Computed values

## CrO (chromium(II) oxide) [P4_2/mmc], biaxial ε_∥ = -0.8%, (001) plane
SCAN results
remark: doubtful
hole mass (harmonic mean over directions): 2.396 m_e

## Pb3Mn2Si4O14 [P321]
PBE+U results
largest spin moment on one atom: 3.840 μB

## nickel tungsten fluoride (NiWF6) [R-3]
PET-OMat-S (machine-learned potential) results
bulk modulus: 24 GPa

## Br1 Cl1 H4 Mn1 O2 [Cm], +1.5% uniaxial deformation along [010], cell otherwise fixed
r²SCAN results
remark: doubtful
hole mass (harmonic mean over directions): 1.835 m_e

## magnesium tin oxide (MgSn2O3) [P2_1/m], [010] axis strained uniaxially by +2.4%
r²SCAN+rVV10 results
theoretical smallest direct gap: 1.656 eV

## ordered Ta0.25Nb0.75S2 [P-6m2]
r²SCAN results
remark: doubtful: it includes the strain energy of another functional's geometry
formation energy: -1.20 eV/atom

## W2MoGe2Si4 [Cm]
AM05 results
density of states within about 0.2 eV of the Fermi level: 0.119 states/eV per atom

## ordered Zr0.25Ti0.75O2 [P-4m2], biaxial ε_∥ = -2.4%, (110) plane
HSE06 results
theoretical band gap: 3.48 eV

## As2 Cl2 Sn1 V1 [P2/m], at 0.5 GPa
rVV10 results
volume: 22.6 Å³/atom

## vanadium tin sulfide (VSnS4) [P3m1], biaxial ε_∥ = -1.5%, (0001) plane
HSE06 results
largest spin moment on one atom: 1.286 μB

## magnesium lutetium tantalum oxide (Mg2LuTaO6) [P4/mmm]
SevenNet-l3i5 (machine-learned potential) results
volume: 13.5 Å³/atom

## Li-Ru-Y compound LiRuY2 [Fm-3m]
PBEsol results
density of states within about 0.2 eV of the Fermi level: 0.635 states/eV per atom
mean Fermi velocity: 4.514 10⁵ m/s
Drude plasma energy (mean over directions): 4.407 eV
resistivity times mean free path, ρλ (mean over directions): 12.38 10⁻¹⁶ Ω m²

## Sb2Cl3Br3 [Pm]
LDA results
volume: 29.7 Å³/atom

## tantalum tungsten molybdenum silicide (TaWMoSi6) [Cm]
PBEsol results
density of states within about 0.2 eV of the Fermi level: 0.254 states/eV per atom

## GeS (germanium monosulfide), atomically thin sheet
PBE results
remark: without LO-TO splitting
highest zone-center phonon frequency: 335 cm-1

## ordered CdS0.5Se0.5 [R-3m]
AM05 results
volume: 21.2 Å³/atom

## C2 Si1 Zr1 [P3m1]
PBEsol results
theoretical band gap: 0.57 eV

## lithium niobium bismuth oxide (Li2NbBiO6) [R3]
HSE06 results
theoretical smallest direct gap: 2.926 eV

## zinc scandium oxide (ZnSc2O4) [Fd-3m]
B3LYP results
theoretical band gap: 5.21 eV

## iridium niobium sulfide (IrNbS4), atomically thin sheet
revPBE results
ionization energy: 5.05 eV

## LaNbO4 (lanthanum niobate) [P-4m2], at 12 GPa
GW (G₀W₀@PBE) results
theoretical band gap: 2.33 eV
experiment: LaNbO4 (monoclinic fergusonite, C2/c) at ambient pressure: band gap = 4.35 eV (powder, UV-vis diffuse reflectance)

## ordered GaSe0.75S0.25 [P3m1], biaxial ε_∥ = -3.6%, (0001) plane
LDA results
energy relative to the unstrained cell: 26.34 meV/atom
mean in-plane stress, positive in tension: -5.296 GPa

## potassium molybdenum sulfide (KMoS2) [P-1], [100] axis strained uniaxially by +1%
PBEsol results
remark: doubtful
hole mass (harmonic mean over directions): 2.118 m_e

## Mo-Ag compound Mo5Ag [P2/m], +2% uniaxial deformation along [001], cell otherwise fixed
EAM (force field) results
energy relative to the unstrained cell: 6.826 meV/atom
uniaxial stress, positive in tension: 6.693 GPa